{"compound": "triclinic Na3SnSbO6", "space_group": "P1", "method": "DFT-r2SCAN", "magnetization M [μ_B/atom]": 0.00}
{"compound": "tetragonal GdZrSb", "space_group": "I4/mmm", "method": "r2SCAN+rVV10", "density [g/cm³]": 8.02, "E_hull (compound itself excluded from the hull) [meV per atom]": -4, "E_coh per atom [eV atom⁻¹]": 5.30, "N(EF) [per eV per atom]": 0.61}
{"compound": "tetragonal Ba2ZrS4", "space_group": "I4/mmm", "method": "DFT-r2SCAN", "magnetization M [μ_B/atom]": 0.00}
{"compound": "monoclinic Rb2BaCaF6", "space_group": "P21", "method": "DFT-r2SCAN", "magnetization M [μ_B/atom]": 0.00}
{"compound": "Li3SrAlS4", "space_group": "I222", "method": "DFT-PBE", "volume [Å3/atom]": 20.3}
{"compound": "Cs2PtF6", "space_group": "P-3m1", "method": "DFT-r2SCAN", "magnetization M [μ_B/atom]": 0.00}
{"compound": "tetragonal V2Si", "space_group": "I422", "method": "DFT-r2SCAN", "magnetization M [μ_B/atom]": 0.00}
{"compound": "trigonal Li2TiF6", "space_group": "P-31m", "method": "r2SCAN+rVV10", "volume [Å3/atom]": 9.9, "observed": "Li2TiF6 (P42/mnm): volume 10.64 Å³/atom (diffraction)"}
{"compound": "trigonal LiTlP2S6", "space_group": "P312", "method": "optB86b-vdW", "volume [Å3/atom]": 21.5}
{"compound": "Tl3PO4", "space_group": "P63", "method": "DFT-r2SCAN", "volume [Å3/atom]": 20.0}
{"compound": "tetragonal KBr", "space_group": "P42/mmc", "method": "DFT-r2SCAN", "magnetization M [μ_B/atom]": 0.00}
{"compound": "BaPt", "space_group": "P63/mmc", "method": "DFT-PBE", "magnetization M [μ_B/atom]": 0.00}
{"compound": "hexagonal LiBC", "space_group": "P63/mmc", "method": "r2SCAN+rVV10", "E_f [eV atom⁻¹]": -0.45}
{"compound": "trigonal CsAu3S2", "space_group": "P-3m1", "method": "DFT-HSE06", "theoretical bandgap [eV]": 2.70}
{"compound": "SnSe with Na impurities at 10^19.6 cm⁻³, grown at 300 °C under conditions corresponding to 1 on a scale from anion-poor (0) to anion-rich (1)", "method": "VASP (PBEsol)", "log10 of the p-type carrier density in 1/cm³": 19.71, "dopant chemical potential relative to saturation [eV]": -0.207}
{"compound": "AgAuO2", "space_group": "C2/m", "method": "r2SCAN+rVV10", "E_f [eV atom⁻¹]": -0.20}